DFT results

compound & symmetry & theory & result & experiment \\
\hline
Cu6GaGe & P-6m2, #187 & r2SCAN & occupation n_3d per Cu atom 9.7; mean energy of the filled copper 3d states measured from the Fermi level -3.40 eV; occupation n_4s per Ga atom 1.4; mean energy of the filled gallium 4s states measured from the Fermi level -7.22 eV; occupation n_4p per Ga atom 2.9; mean energy of the filled gallium 4p states measured from the Fermi level -3.95 eV & - \\
filled skutterudite YRu4P12 & - & r2SCAN & elastic shear modulus 107 GPa; elastic modulus (E) 266 GPa; lateral contraction ratio ν 0.25; crystallographic density D_x 5.50 g/cm3; bulk modulus 175 GPa; universal anisotropy index A^U 0.01 & bulk modulus = 183 GPa (powder, high-pressure synchrotron X-ray diffraction) \\
Zr2ZnC & Cmcm, #63 & r2SCAN & calculated E_gap 0.0 eV & - \\
BaRuVO6 & P312 & r2SCAN & max. atomic-sphere spin moment m_s 1.51 μ_B & - \\
C4H6AgN3O5 & Pnma, #62 & r2SCAN+rVV10 & 11 component of the elastic stiffness tensor in Voigt notation 31.3 GPa; 12 component of the elastic stiffness tensor in Voigt notation 16.7 GPa; 13 component of the elastic stiffness tensor in Voigt notation 23.8 GPa; 22 component of the elastic stiffness tensor in Voigt notation 41.9 GPa; 23 component of the elastic stiffness tensor in Voigt notation 23.5 GPa; 33 component of the elastic stiffness tensor in Voigt notation 41.2 GPa & - \\
ordered YGa0.5Al0.5 & P2_1/m, #11 & r2SCAN & plasma frequency ω_p 2.96 eV; square root of the mean-square Fermi velocity 3.75 ×10⁵ m/s; ρλ 22.3 ×10⁻¹⁶ Ω m²; smallest intraband plasma frequency 2.37 eV; plasma frequency along the direction where it is highest 3.46 eV; resistivity–mean free path product along the best axis 16.5 ×10⁻¹⁶ Ω m² & - \\
BaCo2Al9 & P6/mmm, #191 & r2SCAN & volume-normalised absorption cross-section of a small spherical particle in water over 400–700 nm 10 μm²/μm³; volume-normalised absorption cross-section of a small spherical particle in water over 700–1350 nm 2.4 μm²/μm³ & - \\
Ca6Ag5Sn & Immm, #71 & r2SCAN & Im ε_inter at ħω = 0.5 eV 53; Im ε_inter at ħω = 0.75 eV 41; Im ε_inter at ħω = 1 eV 29; Im ε_inter at ħω = 1.25 eV 22; Im ε_inter at ħω = 1.5 eV 11; Im ε_inter at ħω = 2 eV 7.1 & - \\
Zn2MnNpO6 & R-3, #148 & r2SCAN+U & ab-plane effective electron mass 3.6 m_0; electron m* (∥ c) 2.6 m_0 & - \\
CaCoTeO6 & C2, #5 & r2SCAN+U & electron effective mass m* along a direction tilted 19° from the reciprocal axis a* 16 m_0; electron effective mass along b 18 m_0; conduction-band effective mass at 19° from the c axis 40 m_0 & - \\
RaFeO2Br & Cmcm & r2SCAN+U & effective mass of electrons 2.60 m_0 & - \\
TlMnF3 & Pm-3m & r2SCAN+U & nearest-neighbour bond length d(Mn–F) 2.12 Å; nearest-neighbour bond length d(Tl–F) 3.00 Å & - \\
HfZrMoPd & F-43m, #216 & r2SCAN & DOS at E_F with SOC 0.42 per eV per atom & - \\
NiRuZnSn & F-43m, #216 & r2SCAN & volume-normalised absorption cross-section of a small spherical particle in water over 400–700 nm 20 μm²/μm³; volume-normalised absorption cross-section of a small spherical particle in water over 700–1350 nm 6.7 μm²/μm³ & - \\
Cs3CeY2Se6 & C2/m, #12 & r2SCAN+rVV10 & average QTAIM charge of Cs 0.77 e; average QTAIM charge of Ce 1.82 e; average QTAIM charge of Y 1.98 e; average QTAIM charge of Se -1.35 e & - \\
Sr2SnBiAs & P2_1/m, #11 & r2SCAN+rVV10 shifted to the HSE06 gap & static refractive index n(0) 3.45; ε_∞ 11.9; refractive index at 589 nm 4.35; double refraction at long wavelengths 0.721; Δn at 589 nm 1.183; direct absorption edge (α = 1 μm⁻¹) 0.93 eV & - \\
RbK2VF5 & Immm & r2SCAN+U & principal component of the electric field gradient at the rubidium site 5.22 ×10²¹ V/m²; electric field gradient asymmetry η at the rubidium nucleus 0.16; magnitude of C_Q(Rb) 16.8 MHz; maximum rubidium nuclear quadrupole resonance (NQR) frequency 8.46 MHz; principal component of the electric field gradient at the potassium site -2.17 ×10²¹ V/m²; electric field gradient asymmetry η at the potassium nucleus 0.21 & - \\
K2Tl3Cl5 & C2/m, #12 & r2SCAN+rVV10 & energy above the hull (EAH) 67 meV/atom; E_coh 3.12 eV atom⁻¹; crystallographic density D_x 4.66 g/cm3; formation energy with SOC -1.526 eV atom⁻¹ & - \\
Rb3Ce2NdS6 & C2/m & r2SCAN+rVV10 & nearest-neighbour bond length d(Nd–S) 2.87 Å; nearest-neighbour bond length d(Ce–S) 2.88 Å; nearest-neighbour bond length d(Rb–S) 3.34 Å & - \\
ZnInMoF6 & P312, #149 & r2SCAN+U & slope of ln(magnetic moment) vs. ln(volume) 0.00; bulk modulus 34.2 GPa & - \\
K2NpPuBr8 & P-1, #2 & r2SCAN+U & occupation n_3p per K atom 6.0; occupied K 3p band center relative to the valence band maximum -12.87 eV; occupation n_6d per Np atom 1.6; occupation n_5f per Np atom 4.2; occupied Np 5f band center relative to the valence band maximum -0.39 eV; occupation n_6d per Pu atom 1.8 & - \\
Pd6GaSb & P4/mmm & r2SCAN & elastic shear modulus 56.4 GPa; elastic modulus (E) 152 GPa; lateral contraction ratio ν 0.35; crystallographic density D_x 11.2 g/cm3; bulk modulus 171 GPa; universal anisotropy index A^U 0.41 & - \\
SmRh4B4 & P4_2/nmc, #137 & r2SCAN & intensity reflection coefficient at 450 nm 53 %; intensity reflection coefficient at 550 nm 51 %; intensity reflection coefficient at 633 nm 52 %; intensity reflection coefficient at 650 nm 54 % & - \\
GdAuSn & P63mc & HSE06 & calculated E_gap 0.0 eV & - \\